Simulation summary

LiZn3 in P63/mmc was studied in r²SCAN, where its density of states within about 0.4 eV of the Fermi energy equals 0.230 states/eV per atom. Within PBE+D3, the V_{Sb}⁰ defect in ordered AlAs0.5Sb0.5 in R3m (28-atom supercell, referenced to the pure elements) (remark: doubtful: it includes the strain energy of another functional's geometry) is found to have an energy of formation of 3.22 eV. LaSrSi4 in P2/c was studied in LDA, where its density of states within about 0.4 eV of the Fermi energy equals 0.381 states/eV per atom and its energy relative to the composition-weighted average of SrSi2 and LaSi2 in their I41/amd forms equals 0.999 meV atom⁻¹. Within GGA-PBE, the Sb_{Ga}⁰ defect in ordered Ga0.5Al0.5P0.5Sb0.5 in R3m (supercell of 28 atoms) is found to have a density of states within about 0.4 eV of the Fermi energy of 0.071 states/eV per atom. When AlPO4 (phase not stated) is measured, the optical gap is 8.1 eV. Within HSE06, aluminum phosphate in P21 is found to have a calculated band gap Eg of 7.20 eV. A (001) slab of cadmium antimonide in Pbca (thickness t = 8.5 Å) was studied in GGA-PBEsol, where its electron affinity equals 3.85 eV. As measured, bulk SiO2 (P42/mnm) has an optical gap of 8.75 eV (single crystal, 290 K, optical absorption threshold). A (110) slab of orthorhombic tridymite (silica) in C2221 (thickness t = 8.7 Å) was studied in LDA, where its calculated minimum vertical band gap equals 5.732 eV. A (010) slab of β-tungsten diphosphide (thickness t = 16.7 Å) was studied in GGA-PBEsol, where its density of states within about 0.2 eV of the Fermi energy equals 0.324 states/eV per atom. Within GGA-PBE, the Ca_{i}⁰ defect in PbCa6Sr in P4/mmm (32-atom supercell, referenced to the pure elements) (remark: doubtful: it includes the strain energy of another functional's geometry) is found to have an energy of formation of 2.20 eV. The (110) surface of TaMo2 in Fmmm (6.6 Å film) was studied in LDA (remark: doubtful: it includes the strain energy of another functional's geometry), where its γ_surf equals 3.52 J m⁻². The (100) surface of VWN2 in Imm2 (7.1 Å film) was studied in r²SCAN (remark: doubtful: it includes the strain energy of another functional's geometry), where its γ_surf equals 2.82 J m⁻². Within LDA, NaLi3H8O4Cl4 in C2/m (remark: doubtful: it includes the strain energy of another functional's geometry) is found to have an energy relative to the composition-weighted average of LiH2OCl and NaH2OCl in their Cmcm forms of 4.196 meV atom⁻¹. Within PET-OMat-S (machine-learned potential), a (001) slab of Ga4Ni3 in C2/m (thickness t = 13.9 Å) is found to have a γ_surf of 1.07 J m⁻². Within PET-MAD-S 1.6 (machine-learned potential), Li2CuAlAs2 in R3m is found to have a lowest optical phonon frequency at Γ (imaginary shown as negative) of 76.27 cm-1. The (10-10) surface of AuCuSn2 in P-3m1 (11.2 Å film) was studied in GGA-PBE, where its work function Φ equals 4.30 eV. Within GGA-PBEsol, a (11-20) slab of ordered Cd0.5Zn0.5O in P3m1 (thickness t = 10.1 Å) is found to have a γ_surf of 0.72 J m⁻². As measured, In3Lu (Pm-3m) has a = 4.553 Å (diffraction). In3Lu in Pm-3m was studied in GGA-PBEsol, where its a-axis lattice constant equals 4.520 angstrom. Within GGA-PBEsol, a (100) slab of AlPt2Ti2As in Pmn21 (thickness t = 3.9 Å) is found to have a density of states within about 0.2 eV of the Fermi energy of 0.820 states/eV per atom. Within GGA-PBEsol, a (100) slab of NiPtSi2 in Pmn21 (thickness t = 7.0 Å) is found to have an average nearest-neighbor distance of 2.303 angstrom, a slab thickness between the outermost nuclei of 5.261 angstrom and a minimum interatomic distance of 2.229 angstrom. Within PBE+D3(BJ), the (100) surface of Al5P3As2 in Imm2 (7.9 Å film) is found to have an electron affinity of 4.17 eV. Within HSE06@PBE, a (11-20) slab of PdRb2C2 in P-3m1 (thickness t = 5.3 Å) is found to have a VBM depth below vacuum of 2.25 eV. A neutral Sn-on-Mg antisite in Mg3Sn in P63/mmc (24-atom cell) was studied in LDA, where its density of states within about 0.4 eV of the Fermi energy equals 0.405 states/eV per atom. Within RPBE, a neutral F interstitial in NiO in R-3m (28-atom cell, O-rich) (remark: doubtful: it includes the strain energy of another functional's geometry) is found to have an energy of formation of 3.22 eV. Ge4Si3C in P3m1 was studied in r²SCAN, where its a-axis lattice constant equals 3.748 angstrom, its unit-cell parameter c equals 12.41 angstrom, its density equals 4.252 g/cm3, its average nearest-neighbor distance equals 2.242 angstrom and its minimum interatomic distance equals 2.000 angstrom. A (111) slab of vacancy-ordered double perovskite rubidium hexachloropalladate (thickness t = 17.1 Å) was studied in PET-OMAD-S (machine-learned potential), where its γ_surf equals 0.07 J m⁻². Within optB88-vdW, B2 PtAl in Pm-3m is found to have a density of states within about 0.2 eV of the Fermi energy of 0.336 states/eV per atom. The (11-20) surface of InAlAsSb in P3m1 (6.5 Å film) was studied in GGA-PBE, where its calculated minimum vertical band gap equals 1.104 eV. Within GGA-PBE, a free-standing 2D crystal of ordered Sn0.5Ge0.5S0.25Se0.75 in Pm (2 layers thick) (remark: doubtful) is found to have an electron affinity of 4.02 eV. Within r²SCAN, the V_{Cs}⁰ defect in Os2CsO6 in I41/amd (supercell of 36 atoms) is found to have a mean outward NN displacement Δr around the defect of 0.040 angstrom and a largest displacement of a host atom of 0.149 angstrom. A (11-20) slab of ordered Cd0.5Hg0.5Te in P3m1 (thickness t = 11.7 Å) was studied in HSE06, where its electron affinity equals 4.14 eV. The C_{N} defect in B1 scandium nitride (substituted fraction x = 1/16) was studied in LDA (remark: doubtful: the moment doesn't fit the electron count, so bands are partly filled on this k-mesh), where its net spin magnetization integrated over the cell equals 0.778 Bohr magnetons and its largest atomic spin magnetic moment equals 0.174 Bohr magnetons. Within r²SCAN, the V_{O}⁰ defect (4-fold site) in MnInO3 in P63/mmc (supercell of 30 atoms) (remark: not the ground state) is found to have a density of states within about 0.4 eV of the Fermi energy of 0.107 states/eV per atom, a degree of spin polarisation around EF of 97.86 %, a net spin magnetization integrated over the cell of 24 Bohr magnetons and a largest atomic spin magnetic moment of 3.536 Bohr magnetons.